DFT results

[DFT-HSE06] Cu2InAlTe4 in I-4, #82: computed electronic band gap = 1.56 eV
[DFT-r2SCAN] HfNb2VC4 (100) in I4/mmm, #139, 8.9 Å film: computed electronic band gap = 0.00 eV
[DFT-PBEsol] EuPdP in P6_3/mmc, #194: computed electronic band gap = 0.00 eV
[LDA+SOC] Cd4FeOSe4 in I-4, #82: computed electronic band gap = 0.00 eV
[DFT-HSE06] Au5Ag2Al (100) in Pbam, #55, 11.2 Å film: computed electronic band gap = 0.00 eV
[HISS] SrRuGa, thin (101)-oriented layer, about 8 Å thick (on the ordered crystal's own axes), with Sn for the outermost Ga: computed electronic band gap = 0.00 eV
[HSE06+D3(BJ)] TaSe2 (tantalum diselenide) in C2/m, #12: computed electronic band gap = 0.00 eV [lab value: TaSe2 (P63/mmc): band gap = 0 eV (a metal, no gap)]
[HISS] Ba3ZnN2O (110) in P4/mmm, #123, 8.6 Å film: computed electronic band gap = 1.73 eV
[DFT-HSE06] Zr2TaVNb12 in Imm2, #44: computed electronic band gap = 0.00 eV
[DFT-HSE06] LaZr2Sn in Cmcm: computed electronic band gap = 0.00 eV
[HISS] Mn6Co5Pt (001) in Immm, #71, 6.1 Å film: computed electronic band gap = 0.00 eV
[HISS] SrPt2ZnGe in I-4m2, (100) surface, 6.5 Å film: computed electronic band gap = 0.00 eV
[PBEsol+DMFT] Lu2Cu2O5 in C2/m, #12: computed electronic band gap = 0.40 eV
[DFT-r2SCAN] ScMoC2 (11-20) in P6_3/mmc, #194, 6.2 Å film: computed electronic band gap = 0.00 eV
[DFT-PBEsol] ThOsSi3 (100) in I4mm, #107, 8.4 Å film: computed electronic band gap = 0.00 eV
[DFT-HSE06] Ga3As2Sb (110) in Cmc2_1, #36, 12.1 Å film: computed electronic band gap = 1.55 eV